rock salt lithium chloride was studied in PBEsol, where its static dielectric constant equals 11.5. As measured, LiCl (Fm-3m) has a static permittivity of 11.05 (298 K, at 2 MHz).

AgBiO2 [P63/mmc] was studied in PET-OMat-S (machine-learned potential), where its average volume per atom equals 18.9 Å³ per atom.

In2PSb [P-4m2] was studied in MACE-MPA-0+D3(BJ) (machine-learned potential), where its lowest ω_opt(Γ) (< 0 if imaginary) equals 50.03 cm^-1.

Within LDA+U, Cd2STe [P-4m2] (remark: without LO-TO splitting) is found to have a top zone-centre optical mode of 249 cm^-1.

CdCl2-type NiCl2 [R-3m] (at 4.5 GPa) was studied in PBE+D3(BJ), where its maximum site-projected spin moment equals 1.424 Bohr magnetons. In experiments on NiCl2 (R-3m) at ambient pressure, the ordered moment is 2.11 μB (for Ni).

lithium hexafluoromanganate(IV) [P-31c] (uniaxially strained by +4.5% along [0001]) was studied in MACE-MPA-0 (machine-learned potential), where its average volume per atom equals 11.5 Å³ per atom. Experiment gives unstrained Li2MnF6 (P-3m1) a volume of 10.44 Å³/atom (diffraction).

beta′-ZnCu ((110) biaxial strain, ε = -3.6%) was studied in r2SCAN, where its theoretical density equals 8.999 g/cm³, its average distance from each atom to its closest neighbor equals 2.440 angstrom, its shortest Cu nearest-neighbour distance equals 2.440 angstrom, its first-shell Cu bond distance (max.) equals 2.544 angstrom and its perpendicular strain ε_⊥ along the (110) normal equals 2.502 %. When unstrained ZnCu (zhanghengite, Pm-3m) is measured, the density is 8.32 g/cm³ (calculated from X-ray cell).

Zn3Mg3SSe5 [Cm] was studied in HSE06@PBE, where its theoretical bandgap energy equals 2.71 eV.